Simulation summary

According to DFT-HSE06, Zr2Pt2GePb (R3m) has a calculated smallest direct gap of 1.718 eV. According to DFT-r2SCAN, Ti₄Se₅ (I4/m, #87) has a volume of 19 Å³ per atom. According to PET-MAD-S 1.6 (machine-learned potential), HfNbP (P6̄2m, #189) has a lowest optical phonon at the zone centre (negative if imaginary) of 71.50 cm⁻¹. At the AM05 level, TaNb₂V₃Mn₆ (Cmmm, #65) shows a density of states within about 0.4 eV of the Fermi level of 0.555 states/eV per atom. At the vdW-DF3-opt1 level, Pd₄Au (C2/m, #12) shows a density of states within about 0.2 eV of the Fermi level of 1.727 states/eV per atom. At the sX-LDA level, In₂O₃ (Pbcn, #60) (under uniaxial strain of +1.5% in the [010] direction, other dimensions fixed) shows a calculated band gap of 2.2 eV. Experimentally, unstrained In2O3 (Ia-3) has an optical gap of 3.7 eV. At the HISS+SOC level, CaAuZn₂Sn (Fmm2, #42) shows a density of states within about 0.4 eV of the Fermi level of 0.376 states/eV per atom. According to SCAN+rVV10, InGaAs2 (I-42d) has a volume of 25 Å³ per atom. At the DFT (LDA) level, Ni₂Al (Cmc2₁, #36) (at 2.5 gigapascals) shows a volume of 11 Å³ per atom. At the DFT-HSE06 level, TbAgTe2 (P-421m) shows a calculated band gap of 1.6 eV. At the SevenNet-l3i5 (machine-learned potential) level, PbN3Cl (P21/m) (remark: doubtful: it relaxed to a cell whose proportions differ from the given one's by over 8%) shows a volume of 18 Å³ per atom. At the DFT-r2SCAN level, CdCN2 (I-42d) (-1.5% biaxial strain in the (100) plane) (remark: without LO-TO splitting) shows a top optical phonon of 2080 cm⁻¹. At the BEEF-vdW level, Ti₂NbAl₉ (Fmmm, #69) shows an energy of formation of -0.4 eV per atom. At the DFT-r2SCAN level, Ba₂IrNiO₆ (Fm3̄m, #225) (biaxially strained by +2% in the (001) plane) (remark: without LO-TO splitting) shows a top optical phonon of 702 cm⁻¹. At the HSE06+D3(BJ) level, Sn₃Se₄Te₂ (P3̄m1, #164) (uniaxial [112̄0] strain of -1.6%) shows a density of states within about 0.2 eV of the Fermi level of 0.087 states/eV per atom, an energy relative to the unstrained cell of 1.526 meV/atom and a uniaxial stress, positive in tension of -1.220 GPa. According to PET-MAD-S 1.6 (machine-learned potential), BaLaH₅ (C2/c, #15) has an energy of formation of -0.6 eV per atom. According to WC, Sc₄HfAg (P4/mmm, #123) has an energy of formation of -0.1 eV per atom. At the GLLB-SC level, ZnCd₂HgS₄ (P4̄2m, #111) shows a mean electron mass of 0.14 electron masses. According to DFT-r2SCAN, Rb2Li2Cd2Se3S (C2) has a static permittivity of 10. At the DFT-HSE06 level, Fe₄Co₅ (I4/mmm, #139) (remark: doubtful: it relaxed to a cell whose proportions differ from the given one's by over 8%) shows a calculated band gap of 0.0 eV. At the DFT-r2SCAN level, rhombohedral BaBiO3 (R-3) (+0.8% uniaxial strain along [0001]) shows a lattice constant a of 6.182 Å, a lattice constant c of 15.08 Å, a density of 7.872 g/cm³, a mean distance to the nearest neighbour of 2.265 Å, a shortest distance from O to its first shell of neighbours of 2.128 Å and a longest distance from O to its first shell of neighbours of 2.298 Å. Experiment gives unstrained BaBiO3 (R-3) a = 6.179, c = 15.039 Å (diffraction). Experiment gives unstrained BaBiO3 (orthorhombic) a density of 7.88 g/cm³. According to SevenNet-0 (machine-learned potential), CaY₂Cu (P4/mmm, #123) has a shear modulus (Hill average) of 11.68 GPa, a Young's modulus (Hill average) of 31.87 GPa, an elastic constant C11 of 63.50 GPa, an elastic constant C12 of 25.81 GPa, an elastic constant C13 of 30.04 GPa and an elastic constant C33 of 54.01 GPa. According to DFT-HSE06, In₂Ga₂AsSb₃ (P4̄m2, #115) (remark: doubtful: the gap is so narrow that the bands may be inverted) has a mean electron mass of 0.02 electron masses. At the HSE06+BSE level, MgS₂ (Pa3̄, #205) shows a binding energy of the lowest direct exciton of 0.640 eV, an energy of the lowest bright exciton of 3.137 eV and a refractive index at 589 nm with excitons of 2.469.